| Compound | Space group | Method | Remark | net spin moment [μB per atom] | observed |
|---|---|---|---|---|---|
| Y2Fe14B | P42/mnm | r²SCAN0 | - | 2.1 | saturation moment per atom = 1.85 μB (tetragonal, 4.2 K) |
| ilmenite FeO$_3$Ti | - | RPBE | - | 0.8 | - |
| ferrite (Fe) | - | DFT-r2SCAN | - | 2.6 | saturation moment per atom = 2.2 μB (bcc) |
| MnPd | Pm-3m | LAK | in its own antiferromagnetic order | 0.0 | - |
| rutile F$_2$Ni | P4$_2$/mnm | DFT (LDA) | in its own antiferromagnetic order | 0.0 | - |
| pyrite FeS$_2$ | - | HSE06+D3 | - | 0.0 | - |
| L21 AlNi$_2$Zr | - | B3LYP | - | 0.0 | - |
| NbSe$_3$ | P2$_1$/m | r²SCAN+D3 | - | 0.0 | - |
| cubic Cr$_2$NiO$_4$ | - | revPBE+D3 | D3 may have made this false | 0.6 | saturation moment per atom = 0.0471 μB (spinel, 4 K) |
| AlB2-type MnB2 | P6/mmm | DFT-PBE | in its own antiferromagnetic order | 0.0 | saturation moment per atom = 0.19 μB (per Mn atom, corrected for Mn3B4 impurity) |
| inverse Heusler CoFe$_2$Ga | - | DFT-r2SCAN | - | 1.6 | CoFe2Ga (L2_1, Fm-3m): saturation moment per atom = 1.27 μB |
| Mn$_2$O$_3$ | Pbca | DFT (LDA) | - | 0.2 | - |
| Mn$_2$Ti | P6$_3$/mmc | B3LYP | in its own antiferromagnetic order | 0.0 | - |
| Heusler GaMnRu$_2$ | Fm-3m | BEEF-vdW | in its own antiferromagnetic order | 0.0 | - |
| calcite-type BFeO$_3$ | - | rev-vdW-DF2 | in its own antiferromagnetic order | 0.0 | - |
| GdAlO3 perovskite | Pnma | optB86b-vdW | in its own antiferromagnetic order | 0.0 | - |
| CaCu5-type LaNi$_5$ | P6/mmm | DFT-HSE06 | - | 0.4 | - |
| B$_2$CLuNi$_2$ | I4/mmm | BEEF-vdW | - | 0.0 | - |
| Mo$_2$S$_3$ | P2$_1$/m | vdW-DF-cx | - | 0.0 | - |
| pyrite-type MnSe$_2$ | - | PBE+U | in its own antiferromagnetic order | 0.0 | MnSe2 (P-3m1): saturation moment per atom = 1.3 μB (monolayer, film, approximate, MBE-grown on GaSe-seeded GaAs) |
| ferberite (FeO$_4$W) | - | r²SCAN+D4 | in its own antiferromagnetic order | 0.0 | - |
| green phase BaCuHo$_2$O$_5$ | - | BLYP | in its own antiferromagnetic order; 4f moments left out | 0.0 | - |
| spinel CdCr2Se4 | Fd-3m | OFR2 | - | 0.9 | saturation moment per atom = 0.854 μB (spinel) |
| covellite CuS | - | LAK | - | 0.0 | - |